First-principles data

When Ga2PAs (alloy, F-43m) is measured, the band gap is 2.0 eV (300 K). We ran optB88-vdW on Ga₂PAs (P4̄m2) and found that its computed band gap Eg is 0.6 eV.
We ran DFT (LDA) on Na2HgSnSe4 (I-42m) (remark: doubtful) and found that its hole effective mass mh* harmonically averaged over directions is 0.629 m0.
We ran DFT-PBEsol on MgFe₂B₂ (I4/mmm) (remark: not the ground state; without LO-TO splitting) and found that its highest optical phonon frequency at Γ is 586 cm-1.
When Cs2H2SSe (P-1) (P-1 order with 0% unlike pairs) is calculated with DFT-r2SCAN (remark: doubtful: a label or description may not fit the structure that was computed), the total energy with respect to the P1-ordered phase is -1.176 meV/atom.
We ran DFT-r2SCAN on ReWCr₁₀ (P1̄) and found that its average DOS within approximately ±0.4 eV of the Fermi level is 0.758 states/eV per atom.
We ran PET-OMat-S (machine-learned potential) on Mg₂Pt₉Ni (P4/mmm) and found that its ΔHf is -0.4 eV per atom.
When Pb2SBr2 (R-3m) is calculated with rev-vdW-DF2, the B0 is 23 GPa.
We ran PBEsol+DMFT on CoAu₂Pd (P4/mmm) and found that its largest lasting magnetic moment of any d shell in the paramagnetic regime is 1.804 Bohr magnetons and its largest instantaneous d-electron local moment is 1.930 Bohr magnetons.
We ran WC on InAl₂GaAs₂Sb₂ (Cm) and found that its computed band gap Eg is 0.4 eV.
When ScTaRu (Pmmm) is calculated with DFT (LDA) (remark: doubtful: it includes the strain energy of another functional's geometry), the ΔHf is -0.3 eV per atom.
When Fe₄Pt₃Ni (Pmmm) is calculated with DFT-r2SCAN, the volumetric mass density is 13.56 g/cm3, the ⟨dNN⟩ is 2.602 angstrom, the cell parameter a is 3.703 angstrom, the lattice constant b is 3.788 angstrom, the cell length c is 7.568 angstrom and the ⟨dNN⟩ (Ni site, 12-fold coordination) is 2.617 angstrom.
When Co₂Pt₂Ni (Imm2) (-2.25% biaxial strain in the (001) plane) is calculated with DFT-r2SCAN, the computed band gap Eg is 0.0 eV.
We ran MS-B86bl on CrFe₃ (Pm3̄n) (remark: doubtful) and found that its ΔHf is 0.0 eV per atom.
When Pb₄Cd₂TeSSe₄ (C2) (-0.8% biaxial strain in the (100) plane) is calculated with DFT-PBEsol (remark: doubtful: the gap is so narrow that the bands may be crossed or inverted), the computed band gap Eg is 0.1 eV.
When C₈H₄As₂ (P2₁/c) (at 3 GPa) is calculated with rVV10, the cell volume per atom is 12 Å^3/atom.
We ran DFT-HSE06 on Ir₂Pt₂Cu₃ (C2/m) and found that its ΔHf is 0.0 eV per atom.